r2SCAN+D3(BJ) predicts that orthorhombic B<sub>2</sub>Ba<sub>3</sub>N<sub>4</sub> [P2<sub>1</sub>2<sub>1</sub>2<sub>1</sub>, no. 19] has a mean electron effective mass of 1.43 electron masses. PET-OMat-S (machine-learned potential) predicts that cubic AlCr<sub>4</sub>S<sub>8</sub> [F-43m, no. 216] has a bulk modulus of 76 GPa. rev-vdW-DF2 predicts that orthorhombic ordered W<sub>0.25</sub>Mo<sub>0.75</sub>Te<sub>2</sub> [Imm2, no. 44] (remark: doubtful) has a hole mass (harmonic mean over directions) of 1.512 m_e. PET-OMAD-S (machine-learned potential) gives orthorhombic Mg<sub>5</sub>Pt<sub>5</sub>Sr<sub>2</sub> [Amm2, no. 38] a lowest optical phonon at the zone centre (negative if imaginary) of 33.11 cm⁻¹. DFT-LDA gives a 2D sheet of GeInSbTe<sub>4</sub> a theoretical band gap of 0.39 eV. HSE06@PBE gives rhombohedral Li<sub>2</sub>NbO<sub>6</sub>Ta [R-3, no. 148] a theoretical band gap of 4.73 eV. CHGNet 0.3.0 (machine-learned potential) predicts that cubic Ag<sub>3</sub>Li<sub>4</sub>NaS<sub>4</sub> [P-43m, no. 215] (+2% (001) biaxial strain) has a volume of 18.7 Å³ per atom. DFT (PBE) predicts that tetragonal CoIrNiSi<sub>6</sub> [I4mm, no. 107] (+1.5% (001) biaxial strain) has a strain normal to the (001) plane of -1.962 %. SevenNet-0 (machine-learned potential) gives sapphire (Al<sub>2</sub>O<sub>3</sub>) (-3.6% (0001) biaxial strain) a volume of 8.3 Å³ per atom. Experimentally, unstrained Al2O3 (R-3c) has a volume of 8.50 Å³/atom (diffraction). DFT (PBE) gives rhombohedral CdCuO<sub>2</sub> [R3m, no. 160] (+1% strain along [0001], no Poisson relaxation) (remark: doubtful) a uniaxial stress, positive in tension of 1.604 GPa. PBE+D3(BJ) predicts that orthorhombic Mo<sub>2</sub>NbS<sub>8</sub>Ta [Imm2, no. 44] (+1% (010) biaxial strain) has a longest distance from Ta to its first shell of neighbours of 2.457 Å and a strain normal to the (010) plane of -0.257 %. DFT-LDA predicts that Pd₂Te₂SeS [P3m1] (P3m1 atomic arrangement with 12% mixed pairs) has a formation energy of -0.36 eV per atom.